First-principles data

CeCu₂Ge₂ (space group I4/mmm)
functional: DFT-PBE
site magnetic moment (max.): 0.65 μ_B
μ_0M_s: 0.00 T
absolute value of the spin polarization at E<sub>F</sub>: 0.0 %
min(E<sub>non</sub>-FM) − E<sub>FM</sub>: -7 meV per magnetic atom
expt.: ordered moment 0.77 μB (polycrystal, for Ce, 1.5 K, neutron powder diffraction)

Bi2OS2 (space group P4/nmm)
functional: hybrid DFT (HSE06)
theoretical band gap: 1.3 eV
expt.: optical gap 0.99 eV (from a Tauc plot that assumes a direct transition, at an unstated temperature, by diffuse reflectance, on a powder)

CsF<sub>7</sub>Y<sub>2</sub> (space group Cmmm, No. 65)
functional: DFT (r2SCAN)
cell volume per atom: 18 A^3/atom

trichromium silicide (Cr<sub>3</sub>Si) (space group Pm-3n, No. 223)
functional: DFT-PBE
cell volume per atom: 11 A^3/atom
expt.: volume 11.81 Å³/atom (diffraction)

CuHgO<sub>2</sub> (space group I4<sub>1</sub>/a, No. 88)
functional: DFT (r2SCAN)
site magnetic moment (max.): 0.59 μ_B
μ_0M_s: 0.00 T
min(E<sub>non</sub>-FM) − E<sub>FM</sub>: -33.9 meV per magnetic atom

Bi2OSe2 (space group P21/c)
functional: r²SCAN+rVV10
net magnetization: 0.0 μB/atom

Mg15Ni2 (space group I4/mmm)
functional: DFT (r2SCAN)
energy above the convex hull of competing phases: 25 meV/atom
density of states at the Fermi energy: 0.34 per eV per atom

ordered In<sub>0.5</sub>Al<sub>0.5</sub>Sb (space group I-42d, No. 122)
functional: DFT (r2SCAN)
net magnetization: 0.0 μB/atom

F<sub>6</sub>MgSn<sub>2</sub> (space group C2, No. 5)
functional: r²SCAN+rVV10
crystal density: 4.63 g/cm³
atomisation energy per atom: 4.43 eV per atom

perovskite yttrium orthochromite
functional: PBE+U
crystal density: 5.59 g/cm³
expt.: density 5.746 g/cm³ (perovskite, from unit-cell volume)

Ba5O2S3 (space group I4/mmm)
functional: r²SCAN+rVV10
valence-band-edge weight projected onto oxygen p orbitals: 88 %

KPt<sub>2</sub>Sc (space group R-3m, No. 166)
functional: DFT (r2SCAN)
net magnetization: 0.0 μB/atom

Bi<sub>2</sub>Cd<sub>2</sub>KNa (space group Amm2, No. 38)
functional: hybrid DFT (HSE06)
E<sub>g</sub> (HSE06): 0.00 eV

Fe<sub>3</sub>RhSi<sub>4</sub>Sr<sub>2</sub> (space group P-4m2, No. 115)
functional: DFT (r2SCAN)
E<sub>f</sub>: -0.4 eV per atom

NbRbS<sub>2</sub> (space group P6<sub>3</sub>/mmc, No. 194)
functional: DFT-PBE
E<sub>f</sub>: -1.1 eV per atom

InLi<sub>2</sub>Sc (space group P6<sub>3</sub>/mmc, No. 194)
functional: DFT (r2SCAN)
net magnetization: 0.0 μB/atom

O<sub>7</sub>SSi<sub>2</sub> (space group C2, No. 5)
functional: hybrid DFT (HSE06)
E<sub>f</sub>: -2.2 eV per atom

KFe2OF5 (space group P4/mmm)
functional: r²SCAN+U
theoretical band gap: 3.3 eV

Li<sub>3</sub>Rh<sub>2</sub> (space group Pnma, No. 62)
functional: r²SCAN+rVV10
remark: the magnetic order is undecided
site magnetic moment (max.): 0.53 μ_B
μ_0M_s: 0.00 T
absolute value of the spin polarization at E<sub>F</sub>: 0.0 %
min(E<sub>non</sub>-FM) − E<sub>FM</sub>: -2 meV per magnetic atom

rocksalt manganese(II) selenide
functional: DFT (r2SCAN)
site magnetic moment (max.): 4.37 μ_B
μ_0M_s: 0.00 T
min(E<sub>non</sub>-FM) − E<sub>FM</sub>: -94 meV per magnetic atom

INbSe (space group F-43m, No. 216)
functional: rev-vdW-DF2
cell volume per atom: 26 A^3/atom
expt.: volume 26.11 Å³/atom (diffraction)

AlC<sub>2</sub>NaO<sub>6</sub> (space group R32, No. 155)
functional: hybrid DFT (HSE06)
net magnetization: 0.0 μB/atom

O3-cobalt(IV) oxide
functional: r²SCAN+U
net magnetization: 0.0 μB/atom

RbV2HSe2 (space group P4/mmm)
functional: DFT (r2SCAN)
cell volume per atom: 20 A^3/atom

Zr3Hg (space group Pm-3n)
functional: DFT-PBE
cell volume per atom: 22 A^3/atom
expt.: volume 21.48 Å³/atom (diffraction)

CuMnO<sub>6</sub>Y<sub>2</sub> (space group P2<sub>1</sub>/c, No. 14)
functional: DFT (r2SCAN)
cell volume per atom: 11 A^3/atom

YFeI (space group P63/mmc), compare: elements
functional: DFT-PBEsol
PBEsol band gap: 0.00 eV

Ru<sub>2</sub>Si<sub>3</sub>Ta<sub>3</sub> (space group Cmcm, No. 63)
functional: DFT-PBE
crystal density: 11.38 g/cm³
energy above the convex hull of competing phases: 58 meV/atom
atomisation energy per atom: 7.03 eV per atom
density of states at the Fermi energy: 0.49 per eV per atom

BiSe<sub>3</sub>Y (space group P2<sub>1</sub>/m, No. 11)
functional: r²SCAN+rVV10
crystal density: 6.13 g/cm³
atomisation energy per atom: 4.28 eV per atom

NiCl2 (space group P63mc)
functional: r²SCAN+U
remark: the magnetic order is undecided
site magnetic moment (max.): 1.67 μ_B
μ_0M_s: 0.00 T
min(E<sub>non</sub>-FM) − E<sub>FM</sub>: 0.0 meV per magnetic atom
expt.: NiCl2 (R-3m): ordered moment 2.11 μB (for Ni)

Mg<sub>2</sub>Pt<sub>3</sub>V (space group P4/mmm, No. 123)
functional: DFT (r2SCAN)
min(E<sub>non</sub>-FM) − E<sub>FM</sub>: -70 meV per magnetic atom

Co<sub>2</sub>Fe<sub>2</sub>InSnTi<sub>2</sub> (space group R-3m, No. 166)
functional: DFT (r2SCAN)
crystal density: 8.16 g/cm³
atomisation energy per atom: 4.41 eV per atom
density of states at the Fermi energy: 0.475 per eV per atom